First-principles data

r²SCAN gives SrSiOSe2 (space group P212121) an atomic volume of 23.7 A^3/atom. rev-vdW-DF2 predicts that PtSe2 (space group P21/c) has an atomic volume of 22.2 A^3/atom. When PtSe2 (P-3m1) is measured, the volume is 20.18 Å³/atom (diffraction). PBEsol predicts that K2SrCd2Te4 (space group C2/m) has an atomic volume of 35.2 A^3/atom. LDA gives SbAsTe3 (space group C2/m) an atomic volume of 29.4 A^3/atom. PBEsol predicts that Sr2Li2CoO2Se2 (space group I4/mmm) has an atomic volume of 16.6 A^3/atom. PET-MAD-S 1.6+D3(BJ) (machine-learned potential) gives HfTe5 (space group Cmcm) (-4.5% [100] uniaxial strain) an atomic volume of 32.3 A^3/atom. When unstrained HfTe5 (Cmcm) is measured, the volume is 32.95 Å³/atom (diffraction). SevenNet-0 (machine-learned potential) gives Ni8Zn5HgGe2 (space group Cmmm) (+2.4% biaxial strain in the (001) plane) an atomic volume of 12.9 A^3/atom. PBEsol predicts that LiIrF6 (space group R-3m) has an atomic volume of 12.9 A^3/atom. Measurements on LiIrF6 (R-3) find a volume of 12.60 Å³/atom (diffraction).